crystal & symmetry & system & method & remark & result & experimental value \\
\hline
Ag2MnSiO4 & P-3m1 & +4.5% biaxial strain in the (0001) plane & PBE+D3(BJ) & - & volume per atom 14 Å³ per atom & - \\
TiWRh$_{3}$Co$_{3}$ intermetallic & P$\bar{4}$m2, No. 115 & - & SevenNet-0 (machine-learned potential) & - & Voigt–Reuss–Hill shear modulus 48.51 GPa; Hill-averaged Young's modulus 135.1 GPa; elastic modulus C$_{11}$ 232.9 GPa; elastic modulus C$_{12}$ 200.6 GPa; elastic modulus C$_{13}$ 183.0 GPa; elastic modulus C$_{33}$ 279.1 GPa & - \\
SiGe & R3m & - & PBEsol & - & computed E$_{g}$ 0.4 eV & Si0.5Ge0.5 (alloy, amorphous): optical gap 1.45 eV (film, hydrogenated a-Si,Ge:H, about 50 at.% Ge, glow discharge, Tauc plot) \\
GaB3As2Sb2 & P3m1 & - & PBEsol & - & computed E$_{g}$ 0.0 eV & - \\
Co$_{3}$Cu intermetallic & P$\bar{6}$m2, No. 187 & - & PBE & - & net spin moment 1.2 Bohr magnetons per atom & - \\
MoSi2-type Au$_{2}$Al & - & under an applied pressure of 12 GPa & PBEsol & - & minimum optical phonon frequency ω$_{min}$ at the Γ point (imaginary modes negative) 111.0 cm⁻¹ & - \\
CsAgCl$_{2}$ (cesium silver chloride) & P$\bar{3}$m1, No. 164 & - & PW91 & - & computed minimum direct band gap 2.801 eV & - \\
Ag3Sb & Pm-3m & - & PBE & - & ρ$_{calc}$ 9.361 g/cm3; mean distance to the closest neighbouring atom 3.034 Å; lattice parameter a 4.291 Å; ⟨d⟩ from the Sb site to its 12 NNs 3.034 Å & Ag3Sb (dyscrasite): density 9.7 g/cm³ \\
Sr$_{2}$SnTiO$_{6}$ (strontium tin titanium oxide) & I4/m, No. 87 & - & WC & - & volume per atom 13 Å³ per atom & - \\
Hf$_{4}$Zr$_{4}$C$_{3}$N$_{5}$ & Cm, No. 8 & +1.8% shear deformation between [100] and [010] & r2SCAN+SOC & - & DOS near E$_{F}$ (about ±0.4 eV) 0.248 states/eV per atom & - \\
SnSiO$_{4}$ & Cmmm, No. 65 & under an applied pressure of 8 GPa & PBE & - & longest Sn bond length in the first coordination shell 2.068 Å; volume change -3.305 % & - \\
bcc Au & - & - & PBE & - & DOS near E$_{F}$ (about ±0.2 eV) 0.292 states/eV per atom; mean Fermi speed 13.74 10⁵ m/s; elastic modulus C$_{11}$ 130.6 GPa; elastic modulus C$_{12}$ 139.8 GPa; elastic modulus C$_{44}$ 53.98 GPa & - \\
Ba2YGaTe5 & Cmc21 & - & CHGNet 0.3.0+D3(BJ) (machine-learned potential) & - & volume per atom 34 Å³ per atom & volume 34.73 Å³/atom (153 K, diffraction) \\
zinc blende GaAs & F$\bar{4}$3m, No. 216 & - & LDA & - & volume per atom 22 Å³ per atom & volume 22.59 Å³/atom (diffraction) \\
TiWO5 & Cc & - & PBE & - & E$_{form}$ -2.5 eV per atom & - \\
Ca$_{5}$Bi$_{3}$ intermetallic & P6$_{3}$/mcm, No. 193 & - & revTPSS & doubtful: it includes the strain energy of another functional's geometry & E$_{form}$ -0.9 eV per atom & - \\
Ge2V2Te5 & P-3m1 & - & LDA & doubtful & DOS near E$_{F}$ (about ±0.2 eV) 0.867 states/eV per atom & - \\
Na$_{3}$Li$_{5}$CrO$_{6}$ (sodium lithium chromium oxide) & P6$_{3}$cm, No. 185 & - & PBE+U & - & lattice parameter a 5.763 Å; unit-cell parameter c 12.64 Å & - \\
La$_{2}$PdSiO$_{6}$ & P4/mmm, No. 123 & - & PBE & - & volume per atom 12 Å³ per atom & - \\
MnFe$_{4}$ intermetallic & I4/mmm, No. 139 & - & PBEsol & doubtful & DOS near E$_{F}$ (about ±0.2 eV) 0.966 states/eV per atom; DOS spin polarization near E$_{F}$ 8.60 %; highest spin moment of any atom 2.419 μB & - \\
CsRbH$_{2}$ (cesium rubidium hydride) & R$\bar{3}$m, No. 166 & - & PBE+D3 & - & volume per atom 30 Å³ per atom & - \\
PdS$_{2}$ (palladium sulfide) & P6$_{3}$/mmc, No. 194 & - & PBE+D3(BJ) & - & E$_{form}$ 0.0 eV per atom & PdS2 (Pbca): formation enthalpy -81.2 kJ/mol (298 K) \\
hcp Sn & - & under an applied pressure of 1.5 GPa & PBE & - & lattice parameter a 3.376 Å; unit-cell parameter c 5.424 Å; ρ$_{calc}$ 7.362 g/cm3; mean distance to the closest neighbouring atom 3.340 Å; minimum distance from Sn to its nearest neighbors 3.340 Å; longest Sn bond length in the first coordination shell 3.376 Å & Sn (phase not stated) at ambient pressure: density 7.3 g/cm³ (293 K, higher of two allotrope values) \\
MgTe (magnesium telluride) & Fm$\bar{3}$m, No. 225 & (001) biaxial strain, ε = +1.5% & PBEsol & - & computed minimum direct band gap 2.063 eV & unstrained MgTe (F-43m): band gap 3.67 eV (2 K) \\
In$_{3}$BP$_{4}$ & P$\bar{4}$3m, No. 215 & under an applied pressure of 1.5 GPa & PET-MAD-S 1.6 (machine-learned potential) & - & volume per atom 21 Å³ per atom & - \\
MoS$_{2}$ (molybdenum sulfide) & - & 2D sheet, biaxial in-plane strain ε = +1.2% & PBE & - & hole effective mass (harmonic mean over directions) 2.357 m_0; E$_{strain}$ 3.881 meV/atom; average in-plane stress (tensile positive) 1.885 N/m & - \\
Ca2MgCdN2I2 & Cmm2 & - & PBEsol+D3 & - & E$_{form}$ -1.0 eV per atom & - \\
SrCaTi$_{2}$O$_{6}$ (strontium calcium titanium oxide) & I$\bar{4}$2m, No. 121 & +0.5% axial strain in the [110] direction & r²SCAN & - & E$_{strain}$ 0.201 meV/atom; tension-positive uniaxial stress 1.357 GPa & - \\
Cu3Sn & Pmmn & - & PBE & - & DOS near E$_{F}$ (about ±0.2 eV) 0.283 states/eV per atom & - \\
MgZn5O6 & Cm & -1.2% uniaxial strain along [100] & rigid-ion Morse (force field) & - & E$_{strain}$ 0.521 meV/atom; tension-positive uniaxial stress -1.189 GPa & - \\
GeSc2S2Te2 & R3m & - & r²SCAN & doubtful: it includes the strain energy of another functional's geometry & E$_{form}$ -0.6 eV per atom & - \\
TaOBrI & - & 2D sheet & PBE & doubtful & CBM depth below vacuum 4.1 eV & - \\